First-principles data

| Compound | Space group | Case | expt. | Method | Remark | Result |
|---|---|---|---|---|---|---|
| monoclinic HfSnSe2Te2 | C2/m, #12 | (100) surface, 12.5 Å thick film | - | DFT (LDA) | doubtful: it includes the strain energy of another functional's geometry | surface energy γ 0.17 J/m^2 |
| rhombohedral Ba2Pt6AlP (barium platinum aluminum phosphide) | R-3m, #166 | (11-20) surface, 9.8 Å thick film | - | DFT-HSE06 | - | density of states within about 0.2 eV of the Fermi energy 0.422 states/eV per atom |
| tetragonal SrMgIn3 intermetallic | I-4m2, #119 | (100) surface, 4.7 Å thick film | - | WC | - | WF 3.16 eV |
| orthorhombic Mn2Co3Si (manganese cobalt silicide) | Cmmm, #65 | (010) surface, 11.9 Å thick film | - | DFT-r2SCAN | - | magnetic moment 1.67 μ_B/atom |
| tetragonal Hf5PtZn4 intermetallic | P4/mmm, #123 | - | - | DFT-HSE06 | - | density of states within about 0.4 eV of the Fermi energy 0.412 states/eV per atom |
| hexagonal Mg2RhAl3 intermetallic | P63/mmc, #194 | (10-10) surface, 13.6 Å thick film | - | DFT-PBEsol | - | WF 3.85 eV |
| orthorhombic Ti5VGa6 intermetallic | Immm, #71 | - | - | DFT-r2SCAN | - | E_form -0.49 eV atom⁻¹ |
| orthorhombic RbUAuSe3 (rubidium uranium gold selenide) | Cmcm, #63 | - | - | DFT-PBEsol | - | calculated electronic band gap 0.00 eV |
| cubic barium yttrium oxide | Fd-3m, #227 | substitutional Ca impurity at the Ba site, on 1 of 8 sublattice sites | - | PET-OMat-S (machine-learned potential) | - | substitutional energy -0.60 eV |
| orthorhombic Y2Cd2AlGa intermetallic | Amm2, #38 | - | - | PET-OMat-S (machine-learned potential) | - | mixing energy relative to YCdAl and YCdGa in the P63/mmc structure 0.170 meV per atom |
| orthorhombic Pt6Ge3Si | Amm2, #38 | (010) surface, 3.5 Å thick film | - | DFT-PBEsol | - | ionisation energy 5.00 eV |
| tetragonal LiCuIn2Se4 (lithium copper indium selenide) | I-42m, #121 | substitutional Cd impurity at the In site, on 1 of 8 sublattice sites | undoped LiCuIn2Se4 (alloy, I-42d): band gap = 1.5 eV | vdW-DF2 | - | calculated widest band gap in the vicinity of the Fermi level 0.347 eV; calculated energy separation between the highest filled and lowest empty states 0.000 eV |
| monoclinic CaPdAu intermetallic | C2/m, #12 | substitutional Cu impurity at the Au site, on 1 of 12 sublattice sites | - | DFT-PBEsol | - | density of states within about 0.4 eV of the Fermi energy 0.357 states/eV per atom |
| tetragonal FeIr2Ni intermetallic | I-4m2, #119 | (100) surface, 5.5 Å thick film | - | DFT-r2SCAN | doubtful: it includes the strain energy of another functional's geometry | surface energy γ 2.71 J/m^2 |
| triclinic Pt3Pd7 intermetallic | P-1, #2 | substitutional Cu impurity at the Pd site (site 1 of 4), on 1 of 21 sublattice sites | - | HISS | - | density of states within about 0.4 eV of the Fermi energy 0.944 states/eV per atom |
| tetragonal ZrNi2Cu intermetallic | I4/mmm, #139 | (100) surface, 7.6 Å thick film | - | DFT (LDA) | - | WF 4.29 eV |
| orthorhombic La3Ni2Si3 (lanthanum nickel silicide) | Cmcm, #63 | - | - | MACE-MPA-0 (machine-learned potential) | - | E_form -0.72 eV atom⁻¹ |
| hexagonal PbAt2 | P63mc, #186 | two-dimensional crystal, 1 monolayer | - | DFT-PBEsol | - | calculated electronic band gap 1.96 eV |
| Mg2PtPd3 | Cmmm | - | - | PET-OMAD-S (machine-learned potential) | - | minimum optical phonon frequency ω_min at the Γ point (imaginary modes negative) 103.0 cm^-1 |
| cubic CrFeSi (chromium iron silicide) | F-43m, #216 | (110) surface, 13.1 Å thick film | - | DFT-HSE06 | doubtful | WF 4.43 eV |
| ZrBrCl | - | neutral Cl antisite on the Br site in a sheet, supercell of 36 atoms | - | optB86b-vdW | doubtful | E_vac − E_CBM 3.22 eV |
| Ti2Mn2Ir2ZnAl | P-4m2 | - | - | DFT-r2SCAN | doubtful | density of states within about 0.4 eV of the Fermi energy 0.726 states/eV per atom; spin polarization near the Fermi level -26.90 %; largest single-site spin moment (m_max) 3.659 μ_B |
| monoclinic Pb2STe | C2/m, #12 | (001) surface, 14.3 Å thick film | - | DFT-HSE06 | - | E_vac − E_CBM 3.34 eV |
| Pb6SnSe7 | C2/m | - | - | DFT-r2SCAN | - | lattice parameter a 7.539 Å; b lattice parameter 4.352 Å; unit cell dimension c 25.01 Å |